Simulation summary

crystal  space group  case  functional  remark  result  experimental value
Pb₂AsTaO₆  Amm2  uniaxial strain ∥ [001]: -1%  HSE06@PBE  -  calculated E_gap 1.3 eV  -
RuNi  Pm3̄m  -  LDA  -  ΔHf 0.3 eV per atom  -
ordered Ta₀.₅Nb₀.₅N  Cm  -  PET-OMat-S (machine-learned potential)  -  volume per atom 13 Å³/atom  -
AlAg₃  Pm3̄m  -  PBEsol  without LO-TO splitting  top zone-centre optical mode 205 cm^-1  -
KAgO  F4̄3m  -  PBE  -  mass density 4.681 g cm⁻³; mean nearest-neighbour distance 2.658 angstrom; lattice parameter along the a axis 6.138 angstrom; mean distance between the potassium site and the 4 closest atoms 2.658 angstrom  KAgO (tetragonal, I-4): density = 4.04 g/cm³ (X-ray density)
Hf₃Nb₃Al₂C₄  P3̄m1  uniaxial strain ∥ [0001]: -0.75%  PBE  -  volume per atom 14 Å³/atom  -
AgAl  R-3m  +1.2% biaxial strain in the (0001) plane  LDA  -  calculated E_gap 0.0 eV  -
TaVO5  Pm  at 6 GPa  PET-OMat-S (machine-learned potential)  -  volume per atom 12 Å³/atom  TaVO5 (Pnma) at ambient pressure: volume = 16.19 Å³/atom (diffraction)
PdPtAsI  P3m1  -  SevenNet-0 (machine-learned potential)  -  ΔHf -0.2 eV per atom  -
KCuCl₃  Pm3̄m  in the unit cell of KCdCl₃  PBE  -  DOS within ~0.2 eV of EF 0.475 states/eV per atom; maximum atom-resolved spin moment 0.000 μB  -
PdSe  P4₂/m  uniaxial strain ∥ [100]: +1%  MACE-MPA-0 (machine-learned potential)  -  volume per atom 21 Å³/atom  unstrained PdSe (P42/mbc): volume = 19.50 Å³/atom (153 K, diffraction)
EuAl₂Ge  Pnma  -  PBE+U  -  volume per atom 22 Å³/atom  -
alpha-Sn  Fd3̄m  -  PBE  -  volume per atom 37 Å³/atom  volume = 34.19 Å³/atom (diffraction)
Ag₂TaNbO₆  R3  -  MACE-MPA-0 (machine-learned potential)  without LO-TO splitting  top zone-centre optical mode 868 cm^-1  -
trigonal Se  -  (0001) in-plane biaxial strain of -1%  PBE+D3(BJ)  -  volume per atom 24 Å³/atom  unstrained Se (P3121): volume = 26.10 Å³/atom (diffraction)
2H-GaAs  -  (0001) in-plane biaxial strain of -3%  Tersoff (force field)  -  volume per atom 22 Å³/atom  unstrained GaAs (F-43m): volume = 22.59 Å³/atom (diffraction)
ordered Na₀.₅Li₀.₅S  P6₃/mmc  -  r2SCAN  -  conduction-band effective mass 0.71 m_e  -
YInH6O6  P-6  -  PBEsol  -  lattice parameter along the a axis 6.409 angstrom; lattice constant c 3.294 angstrom; mass density 4.334 g cm⁻³; mean nearest-neighbour distance 1.171 angstrom  -
YScAlN3  P3m1  +1.5% biaxial strain in the (0001) plane  r2SCAN  -  volume per atom 12 Å³/atom  -
perovskite LuCrO₃  -  -  PBE  not the ground state  mass density 8.396 g cm⁻³; mean nearest-neighbour distance 2.037 angstrom; lattice parameter along the a axis 5.547 angstrom; b-axis lattice constant 7.540 angstrom; lattice constant c 5.200 angstrom; mean distance between the lutetium site and the 8 closest atoms 2.393 angstrom  a = 5.502, b = 7.481, c = 5.179 Å (orthorhombic perovskite (GdFeO3 type), 295 K, Pnma setting, neutron powder diffraction, on the paper's own axes)
NbAg  P4/nmm  (001) in-plane biaxial strain of -1%  r2SCAN  -  lattice parameter along the a axis 3.388 angstrom; lattice constant c 6.183 angstrom; mass density 9.395 g cm⁻³; mean nearest-neighbour distance 2.778 angstrom; shortest Ag–X distance (X in the first shell) 2.803 angstrom; maximum first-shell bond length around silver 3.388 angstrom  -
CrN  P63/mmc  -  LDA  -  DOS within ~0.2 eV of EF 0.705 states/eV per atom  -
BaErFe₄O₇  P1  -  r2SCAN  4f levels left out  calculated band gap on the k-point mesh, which may exceed the true gap (0 if below 0.1 eV) 0.00 eV  -
NaLi₃C₂O₆  C2/m  under an applied pressure of 4 GPa  PBE  -  maximum first-shell bond length around oxygen 1.303 angstrom; ΔV/V -15.53 %  -